First-principles data

Calculations on GaRbH4 (F-43m) with HSE06 hybrid DFT yield a theoretical VBM–CBM gap of 5.9 eV.
With HSE06 hybrid DFT, we obtain for Al7ScMg5Si5N18 (P1) a theoretical VBM–CBM gap of 5.2 eV.
Calculations on BaMgC2O6 (R-3) with DD-r2SCANH with spin-orbit coupling yield a theoretical VBM–CBM gap of 8.6 eV.
With HSE06 hybrid DFT, we obtain for LiGeBr3 (R3c) a theoretical VBM–CBM gap of 3.5 eV.
With HSE06 hybrid DFT, we obtain for Sn2OF2 (C2/m) a theoretical VBM–CBM gap of 3.3 eV.
Calculations on YSiB3O8 (P2_1/c) with HSE06 hybrid DFT yield a theoretical VBM–CBM gap of 7.1 eV.
Calculations on K2CuNbS4 (C2) with HSE06 hybrid DFT yield a theoretical VBM–CBM gap of 2.7 eV.
With HSE06 hybrid DFT, we obtain for InSmO3 (P6_3cm) (remark: 4f levels left out) a theoretical VBM–CBM gap of 3.6 eV. In experiments on InSmO3 (Pnma), the optical gap is 4.12 eV (powder, diffuse reflectance).
With DD-r2SCANH with spin-orbit coupling, we obtain for Ba2TiO4 (I4/mmm) a theoretical VBM–CBM gap of 4.0 eV.
Calculations on Cd2SeBr2 (I-4m2) with HSE06+D3 yield a theoretical VBM–CBM gap of 2.7 eV.
Calculations on TiYO3Cl (C2/m) with HSE06 hybrid DFT yield a theoretical VBM–CBM gap of 4.9 eV.
Calculations on Al3ScO3N2 (P6_3mc) with r2SCAN meta-GGA yield a theoretical VBM–CBM gap of 3.9 eV.
With r2SCAN meta-GGA, we obtain for Hf2B3Cl (P-3m1) a theoretical VBM–CBM gap of 0.0 eV.
Calculations on In3Mg2Li2P5 (I-4m2) with an optimally tuned hybrid with spin-orbit coupling yield a theoretical VBM–CBM gap of 2.0 eV.
With HSE06 hybrid DFT, we obtain for AuCl (I4_1/amd) a theoretical VBM–CBM gap of 2.4 eV.
Calculations on AgK (Fm-3m) with HSE06 hybrid DFT yield a theoretical VBM–CBM gap of 1.2 eV.
With HSE06 hybrid DFT, we obtain for UZnO4 (R-3m) a theoretical VBM–CBM gap of 4.0 eV.
Calculations on InS (I4/mmm) (start: HSE06) with GW (G0W0 from HSE06) yield a theoretical VBM–CBM gap of 0.8 eV. In experiments on InS (orthorhombic, Pnnm), the band gap is 1.9 eV.
Calculations on NaTiO4B (Pnma) with HSE06 hybrid DFT yield a theoretical VBM–CBM gap of 4.4 eV.
With HSE06 hybrid DFT, we obtain for TlC2O2 (C2/m) a theoretical VBM–CBM gap of 2.8 eV.
Calculations on AlKPo2 (I4/mcm) with r2SCAN+rVV10 yield a theoretical VBM–CBM gap of 1.6 eV.
Calculations on InTeCl (P2_1/c) with DD-RSH-CAM with spin-orbit coupling yield a theoretical VBM–CBM gap of 2.9 eV.
Calculations on PbO (P21/m) with HSE06 hybrid DFT yield a theoretical VBM–CBM gap of 2.7 eV. When PbO (phase not stated) is measured, the band gap is 1.9 eV (298 K).
Calculations on LiInC2O6 (R-3) with HSE06 hybrid DFT yield a theoretical VBM–CBM gap of 5.4 eV.